First-principles data

Q: What does DFT (PBEsol) give for tetragonal AlGaN₃Sc in I4mm, #107?
A: The lattice constant a is 3.048 Å, the lattice constant c is 12.61 Å, the density is 5.205 g/cm³, the mean distance to the nearest neighbour is 2.030 Å, the shortest distance from Sc to its first shell of neighbours is 2.157 Å and the longest distance from Sc to its first shell of neighbours is 2.191 Å.

Task: estimate the r²SCAN+D3(BJ) result for tetragonal CuO₄Sn₃ in P4mm, #99 ((001) biaxial strain, ε = -0.8%).
Answer: lattice constant a 3.772 Å, lattice constant c 9.101 Å, density 6.201 g/cm³, mean distance to the nearest neighbour 2.105 Å, shortest distance from Sn to its first shell of neighbours 2.203 Å and longest distance from Sn to its first shell of neighbours 2.222 Å

Task: estimate the DFT (PBE) result for orthorhombic InPd₂Sb in Pmma, #51 ((010) biaxial strain, ε = +2%).
Answer: lattice constant a 5.739 Å, lattice constant b 4.053 Å, lattice constant c 7.250 Å, density 8.851 g/cm³, mean distance to the nearest neighbour 2.770 Å and shortest distance from Sb to its first shell of neighbours 2.762 Å

Q: What does rev-vdW-DF2 give for tetragonal CuO₂Pb in P4/nmm, #129 ((001) biaxial strain, ε = -0.8%)?
A: The lattice constant a is 3.831 Å, the lattice constant c is 8.608 Å, the density is 7.958 g/cm³, the mean distance to the nearest neighbour is 2.044 Å, the shortest distance from Pb to its first shell of neighbours is 2.316 Å and the longest distance from Pb to its first shell of neighbours is 2.316 Å.

Measurements on B6P (R-3m) find a = 5.984, c = 11.85 Å (boron carbide type, 300 K, X-ray diffraction) and a density of 2.599 g/cm³ (boron carbide type, 300 K, pycnometric).
Task: estimate the DFT (PBE) result for rhombohedral B₆P in R3̄m, #166.
Answer: lattice constant a 5.993 Å, lattice constant c 11.85 Å, density 2.590 g/cm³, mean distance to the nearest neighbour 1.769 Å, shortest distance from B to its first shell of neighbours 1.740 Å and longest distance from B to its first shell of neighbours 1.917 Å

Q: What does DFT (PBE) give for orthorhombic B₄C₂Cr₅ in Cmmm, #65?
A: The lattice constant a is 2.860 Å, the lattice constant b is 19.97 Å and the lattice constant c is 3.102 Å.

Task: estimate the r2SCAN meta-GGA result for monoclinic N₂O₃Ti₃ in Cm, #8 ((010) biaxial strain, ε = -1%).
Answer: lattice constant a 9.608 Å, lattice constant b 3.861 Å, lattice constant c 9.746 Å, density 4.035 g/cm³, mean distance to the nearest neighbour 1.930 Å and shortest distance from N to its first shell of neighbours 1.961 Å

As measured, Fe2LuO4 (C2/m) has a = 5.956, b = 3.437, c = 8.643 Å (synchrotron X-ray and neutron powder diffraction, on the paper's own axes).
Q: What does DFT (PBE) give for monoclinic Fe₂LuO₄ in C2/m, #12 ((001) biaxial strain, ε = -1%)?
A: The lattice constant a is 5.808 Å, the lattice constant b is 3.399 Å, the lattice constant c is 8.835 Å, the density is 6.875 g/cm³, the mean distance to the nearest neighbour is 1.993 Å and the shortest distance from Fe to its first shell of neighbours is 1.936 Å.

Task: estimate the DFT (PBE) result for TaNbN2 in P-62m.
Answer: lattice constant a 5.119 Å, lattice constant c 5.783 Å, density 11.46 g/cm³ and mean distance to the nearest neighbour 2.236 Å

Experimentally, unstrained Bi2Ge2Te5 (trigonal, P-3m1) has a density of 7.17 g/cm³ (293 K, from X-ray cell).
Q: What does DFT (PBE) give for monoclinic Bi₂Ge₂Te₅ in Cm, #8 ((010) biaxial strain, ε = +3%)?
A: The lattice constant a is 14.24 Å, the lattice constant b is 6.176 Å, the lattice constant c is 10.05 Å, the density is 6.249 g/cm³, the mean distance to the nearest neighbour is 2.875 Å and the shortest distance from Bi to its first shell of neighbours is 2.948 Å.

Q: What does DFT (PBE) give for monoclinic Ge₃N₈Si₃ in Pm, #6 ((100) biaxial strain, ε = +1.5%)?
A: The lattice constant a is 7.826 Å, the lattice constant b is 3.060 Å, the lattice constant c is 8.016 Å, the density is 4.154 g/cm³, the mean distance to the nearest neighbour is 1.781 Å and the shortest distance from Ge to its first shell of neighbours is 1.834 Å.

Experimentally, unstrained BN (wurtzite, P63mc) has a = 2.55 Å (300 K) and a density of 3.48 g/cm³ (300 K).
Q: What does DFT (PBEsol) give for w-BN in P63mc (+2% uniaxial strain along [0001])?
A: The lattice constant a is 2.540 Å, the lattice constant c is 4.289 Å, the density is 3.439 g/cm³, the mean distance to the nearest neighbour is 1.562 Å, the shortest distance from N to its first shell of neighbours is 1.562 Å and the longest distance from N to its first shell of neighbours is 1.607 Å.

Q: What does DFT (PBE) give for hexagonal Ge₃Si₃Y₁₀ in P6̄2m, #189?
A: The lattice constant a is 8.480 Å, the lattice constant c is 6.405 Å, the density is 4.958 g/cm³ and the mean distance to the nearest neighbour is 2.954 Å.

Q: What does DFT (PBEsol) give for monoclinic CoNiSi₄ in C2/m, #12 (-1.2% axial strain in the [100] direction)?
A: The lattice constant a is 12.36 Å, the lattice constant b is 3.774 Å, the lattice constant c is 6.563 Å, the density is 5.062 g/cm³, the mean distance to the nearest neighbour is 2.286 Å and the shortest distance from Ni to its first shell of neighbours is 2.296 Å.

Task: estimate the rVV10 result for orthorhombic GeSe₂Sn in Pmc2₁, #26 (-4.5% axial strain in the [100] direction).
Answer: lattice constant a 3.898 Å, lattice constant b 4.766 Å, lattice constant c 11.53 Å, density 5.418 g/cm³, mean distance to the nearest neighbour 2.650 Å and shortest distance from Se to its first shell of neighbours 2.603 Å

Task: estimate the r2SCAN meta-GGA result for orthorhombic Ag₂InSn in Cmmm, #65 ((010) biaxial strain, ε = -1%).
Answer: lattice constant a 6.118 Å, lattice constant b 8.738 Å, lattice constant c 3.123 Å, density 8.936 g/cm³, mean distance to the nearest neighbour 3.059 Å and shortest distance from Sn to its first shell of neighbours 3.059 Å